rock salt lead(II) selenide (space group No. 225)
functional: optB88-vdW
computed bandgap energy: 0.50 eV
observed: band gap = 0.26 eV (295 K, optical absorption edge)

WSTe, atomically thin sheet
functional: optB86b-vdW
remark: doubtful
electron affinity: 4.59 eV

Si2CSn (space group No. 122)
functional: r2SCAN+D3(BJ)
VRH shear modulus G: 80.28 GPa
Hill Young's modulus E_H: 196.5 GPa
elastic stiffness coefficient c11: 209.5 GPa
elastic stiffness coefficient c12: 63.55 GPa
elastic stiffness coefficient c13: 87.22 GPa
elastic stiffness coefficient c33: 172.4 GPa

cadmium(II) oxide (CdO) (space group No. 225), F_O defect, sublattice concentration 1/16
functional: DFT (LDA)
remark: doubtful: it includes the strain energy of another functional's geometry
substitutional energy: -1.05 eV

WC-type niobium mononitride, neutral N_i defect, supercell size: 54 atoms
functional: DFT-PBEsol
mean density of states in a window of roughly ±0.4 eV centred on E_F: 0.156 states/eV per atom

lonsdaleite (C) (space group P63/mmc), (10-10) surface, 8.7 Å film, hydrogen-capped
functional: r2SCAN+D4
E_vac − E_VBM: 3.08 eV

MgHg2, (001) film, about 14 Å thick (on the ordered crystal's own axes), with Cd for the outermost Hg
functional: DFT-PBEsol
mean density of states in a window of roughly ±0.2 eV centred on E_F: 0.379 states/eV per atom

zinc blende aluminium nitride, (110)-oriented surface, thickness t = 4.6 Å
functional: HSE06@PBE
computed direct gap E_g,dir: 3.417 eV
observed: AlN (F-43m): smallest direct gap = 5.93 eV (film, spectroscopic ellipsometry)

Sn3C2Ge (space group No. 156), (11-20)-oriented surface, thickness t = 5.7 Å
functional: DFT-r2SCAN
mean density of states in a window of roughly ±0.2 eV centred on E_F: 0.296 states/eV per atom

CdI2-type magnesium dichloride, atomically thin sheet, 1-layer-thick film
functional: r2SCAN+rVV10
E_vac − E_VBM: 8.62 eV

ZrTaC2 (space group No. 166), N_C defect, sublattice concentration 1/14
functional: RPBE
remark: doubtful: it includes the strain energy of another functional's geometry
substitutional energy: -1.33 eV

ScAgGe (space group No. 157), neutral Ag_Ge defect (next to 3 Ag and 6 Sc), 27-atom supercell, referenced to the pure elements
functional: rev-vdW-DF2
remark: doubtful: it includes the strain energy of another functional's geometry
E_form: 2.04 eV